Simulation summary

Pt2Si (space group Fm-3m, No. 225) by PET-OMAD-S (machine-learned potential) => speed of sound (longitudinal, polycrystalline) 4.264 km s⁻¹, transverse sound velocity v_t of the polycrystalline aggregate 1.640 km s⁻¹, Debye temperature from elastic constants 223.3 K
Sc6HfZrCu4 (space group I4/mmm) by DFT (PBEsol) => speed of sound (longitudinal, polycrystalline) 5.015 km s⁻¹, transverse sound velocity v_t of the polycrystalline aggregate 2.761 km s⁻¹, Debye temperature from elastic constants 346.6 K
Cs3RbAu2HCl (space group Pm) by HISS => speed of sound (longitudinal, polycrystalline) 1.947 km s⁻¹, transverse sound velocity v_t of the polycrystalline aggregate 1.072 km s⁻¹, Debye temperature from elastic constants 101.7 K
CdMg3Te3S (space group R3m, No. 160) by DFT (PBEsol) => speed of sound (longitudinal, polycrystalline) 3.793 km s⁻¹, transverse sound velocity v_t of the polycrystalline aggregate 1.798 km s⁻¹, Debye temperature from elastic constants 192.6 K
Pb2Mn (space group I4/mcm, No. 140) by DFT-LDA (remark: not the ground state) => speed of sound (longitudinal, polycrystalline) 2.713 km s⁻¹, transverse sound velocity v_t of the polycrystalline aggregate 1.523 km s⁻¹, Debye temperature from elastic constants 181.3 K
V2Ni3CoSi6 (space group Fmm2, No. 42) by DFT (PBEsol) => speed of sound (longitudinal, polycrystalline) 7.289 km s⁻¹, transverse sound velocity v_t of the polycrystalline aggregate 3.838 km s⁻¹, Debye temperature from elastic constants 542.9 K
La3YLu2Sb3Bi3 (space group Cm) by DFT (PBEsol) => speed of sound (longitudinal, polycrystalline) 3.523 km s⁻¹, transverse sound velocity v_t of the polycrystalline aggregate 1.973 km s⁻¹, Debye temperature from elastic constants 207.4 K
MgPtIn (space group F-43m) by PET-OMAD-S (machine-learned potential) => speed of sound (longitudinal, polycrystalline) 3.621 km s⁻¹, transverse sound velocity v_t of the polycrystalline aggregate 1.574 km s⁻¹, Debye temperature from elastic constants 192.2 K
K2PdH6 (space group Fm-3m) by MACE-MPA-0 (machine-learned potential) => speed of sound (longitudinal, polycrystalline) 3.881 km s⁻¹, transverse sound velocity v_t of the polycrystalline aggregate 2.031 km s⁻¹, Debye temperature from elastic constants 271.7 K
SnRu (space group Pm-3m, No. 221) by PET-OMAD-S (machine-learned potential) => speed of sound (longitudinal, polycrystalline) 4.919 km s⁻¹, transverse sound velocity v_t of the polycrystalline aggregate 2.547 km s⁻¹, Debye temperature from elastic constants 334.9 K
CoTa8Si3 (space group P422, No. 89) by DFT (PBEsol) => speed of sound (longitudinal, polycrystalline) 5.338 km s⁻¹, transverse sound velocity v_t of the polycrystalline aggregate 3.023 km s⁻¹, Debye temperature from elastic constants 399.9 K
AlPdRuMn (space group F-43m, No. 216) by PET-OMat-S (machine-learned potential) (remark: not the ground state) => speed of sound (longitudinal, polycrystalline) 5.805 km s⁻¹, transverse sound velocity v_t of the polycrystalline aggregate 3.149 km s⁻¹, Debye temperature from elastic constants 434.2 K
LaYIr4 (space group F-43m) by SevenNet-0 (machine-learned potential) => speed of sound (longitudinal, polycrystalline) 3.916 km s⁻¹, transverse sound velocity v_t of the polycrystalline aggregate 1.519 km s⁻¹, Debye temperature from elastic constants 192.6 K
PdNiCa2 (space group Fm-3m, No. 225) by PET-OMat-S (machine-learned potential) => speed of sound (longitudinal, polycrystalline) 3.978 km s⁻¹, transverse sound velocity v_t of the polycrystalline aggregate 1.912 km s⁻¹, Debye temperature from elastic constants 231.8 K
KSrMg4 (space group F-43m) by DFT (r2SCAN) => speed of sound (longitudinal, polycrystalline) 4.599 km s⁻¹, transverse sound velocity v_t of the polycrystalline aggregate 2.647 km s⁻¹, Debye temperature from elastic constants 274.6 K
HfNH (space group F-43m, No. 216) by PET-OMAD-S (machine-learned potential) => speed of sound (longitudinal, polycrystalline) 5.714 km s⁻¹, transverse sound velocity v_t of the polycrystalline aggregate 3.337 km s⁻¹, Debye temperature from elastic constants 513.0 K
Ir6TiHf (space group Fm-3m, No. 225) by hybrid DFT (HSE06) => speed of sound (longitudinal, polycrystalline) 5.497 km s⁻¹, transverse sound velocity v_t of the polycrystalline aggregate 3.222 km s⁻¹, Debye temperature from elastic constants 434.6 K
AgPdZrMg (space group F-43m, No. 216) by SevenNet-0 (machine-learned potential) => speed of sound (longitudinal, polycrystalline) 4.306 km s⁻¹, transverse sound velocity v_t of the polycrystalline aggregate 1.690 km s⁻¹, Debye temperature from elastic constants 215.9 K
GaInLa2 (space group Fm-3m, No. 225) by SevenNet-0 (machine-learned potential) => speed of sound (longitudinal, polycrystalline) 2.945 km s⁻¹, transverse sound velocity v_t of the polycrystalline aggregate 0.968 km s⁻¹, Debye temperature from elastic constants 106.7 K
AlAgCo2 (space group P3m1, No. 156) by DFT (PBEsol) => speed of sound (longitudinal, polycrystalline) 5.349 km s⁻¹, transverse sound velocity v_t of the polycrystalline aggregate 2.662 km s⁻¹, Debye temperature from elastic constants 377.5 K
Ba4Po3Te (space group Pm-3m, No. 221) by optPBE-vdW => speed of sound (longitudinal, polycrystalline) 2.877 km s⁻¹, transverse sound velocity v_t of the polycrystalline aggregate 1.644 km s⁻¹, Debye temperature from elastic constants 151.6 K
Hg2SiSe3S (space group P1, No. 1) by DFT (PBEsol) => speed of sound (longitudinal, polycrystalline) 2.990 km s⁻¹, transverse sound velocity v_t of the polycrystalline aggregate 1.663 km s⁻¹, Debye temperature from elastic constants 189.2 K
AlRuMo6 (space group Pm-3, No. 200) by PET-MAD-S 1.6 (machine-learned potential) => speed of sound (longitudinal, polycrystalline) 6.171 km s⁻¹, transverse sound velocity v_t of the polycrystalline aggregate 3.464 km s⁻¹, Debye temperature from elastic constants 463.7 K
Ti3TaNi2 (space group Fmm2) by DFT (PBEsol) => speed of sound (longitudinal, polycrystalline) 5.124 km s⁻¹, transverse sound velocity v_t of the polycrystalline aggregate 2.099 km s⁻¹, Debye temperature from elastic constants 290.0 K
Ti3InN (space group Pmmm) by DFT (PBEsol) => speed of sound (longitudinal, polycrystalline) 5.938 km s⁻¹, transverse sound velocity v_t of the polycrystalline aggregate 3.108 km s⁻¹, Debye temperature from elastic constants 422.6 K
rock-salt RbI (space group Fm-3m, No. 225) by DFT (PBEsol) => speed of sound (longitudinal, polycrystalline) 2.233 km s⁻¹, transverse sound velocity v_t of the polycrystalline aggregate 1.204 km s⁻¹, Debye temperature from elastic constants 109.7 K [experiment: longitudinal speed of sound = 2.25 km/s (at 298 K), transverse speed of sound = 1.198 km/s (298 K), Debye temperature = 115 K (NaCl type)]
SnCu4Ca (space group F-43m, No. 216) by MACE-MPA-0 (machine-learned potential) => speed of sound (longitudinal, polycrystalline) 4.076 km s⁻¹, transverse sound velocity v_t of the polycrystalline aggregate 2.044 km s⁻¹, Debye temperature from elastic constants 271.1 K
Al4AsSb3 (space group Amm2, No. 38) by DFT (PBEsol) => speed of sound (longitudinal, polycrystalline) 4.876 km s⁻¹, transverse sound velocity v_t of the polycrystalline aggregate 2.735 km s⁻¹, Debye temperature from elastic constants 300.1 K
Pb2Pt (space group Fm-3m, No. 225) by MACE-MPA-0 (machine-learned potential) => speed of sound (longitudinal, polycrystalline) 2.578 km s⁻¹, transverse sound velocity v_t of the polycrystalline aggregate 1.244 km s⁻¹, Debye temperature from elastic constants 139.4 K
AgZn2AlSeS3 (space group Cm) by DFT (PBEsol) => speed of sound (longitudinal, polycrystalline) 4.965 km s⁻¹, transverse sound velocity v_t of the polycrystalline aggregate 2.463 km s⁻¹, Debye temperature from elastic constants 299.7 K
InAlMgS4 (space group P222, No. 16) by DFT (PBEsol) => speed of sound (longitudinal, polycrystalline) 4.704 km s⁻¹, transverse sound velocity v_t of the polycrystalline aggregate 2.499 km s⁻¹, Debye temperature from elastic constants 292.1 K
Pt7Sn (space group Fm-3m) by GFN1-xTB (tight binding) => speed of sound (longitudinal, polycrystalline) 3.473 km s⁻¹, transverse sound velocity v_t of the polycrystalline aggregate 0.847 km s⁻¹, Debye temperature from elastic constants 112.8 K